Q: What does rSCAN give for an ultrathin sheet of SnTiS2Se2 (remark: doubtful)?
A: The electron work function is 6.23 eV.

Q: What does GGA-PBE give for SrPbTi2O6 (space group I4mm, #107)?
A: The static relative permittivity is 94.5.
Experiment gives SrPbTi2O6 (alloy, P4mm) a static permittivity of 813 (298 K, dielectric measurement at 100 Hz).

Q: What does GGA-PBEsol give for delafossite CuRhO2 (space group R-3m, #166) (sheared by +2.25% between the [0001] and [1-100] axes) (remark: doubtful)?
A: The static relative permittivity is 13.4.

Q: What does PET-OMat-S (machine-learned potential) give for Ta2Nb2V2C5N (space group Pm, #6) (biaxial ε∥ = +1%, (001) plane)?
A: The average volume per atom is 11.4 A^3/atom.

Task: estimate the PBE+D3(BJ) result for AuAgO8I2 (space group R3m).
Answer: average volume per atom 31.7 A^3/atom

Task: estimate the r²SCAN result for rhombohedral KIO3 (initial symmetry R3m).
Answer: average volume per atom 17.6 A^3/atom
In the lab, KIO3 (P1) shows a volume of 17.76 Å³/atom (diffraction).

Q: What does HSE06 give for kalsilite (KAlSiO4) (space group P6_3, #173)?
A: The calculated band-gap energy is 6.36 eV.

Task: estimate the r²SCAN result for CuAu-ordered Ga2PAs.
Answer: average volume per atom 21.5 A^3/atom

Q: What does LAK give for GeBi2Te4 (space group I-4m2, #119) (remark: doubtful: it includes the strain energy of another functional's geometry)?
A: The ΔEf is 0.10 eV atom⁻¹.
Experiment gives GeBi2Te4 (R-3m) a formation enthalpy of -114 kJ/mol.

Task: estimate the GFN1-xTB (tight binding) result for GaAlInP3 (space group Cm, #8).
Answer: energy relative to the P3m1 ordering with 33% unlike pairs -1.819 meV/atom

Q: What does rev-vdW-DF2 give for WSn2S3Se3 (space group P3m1, #156)?
A: The ΔEf is -0.36 eV atom⁻¹.

Q: What does HSE06@PBE give for AgHF2 (space group R-3m)?
A: The calculated lowest direct band-gap energy E_dir is 3.538 eV.